First-principles data

- half-Heusler BiLaPd: RPBE unit cell dimension a 7.022 Å; vs observed: a = 6.82 Å
- D03 Fe3Ga: LDA unit cell dimension a 5.594 Å; vs observed: a = 5.812 Å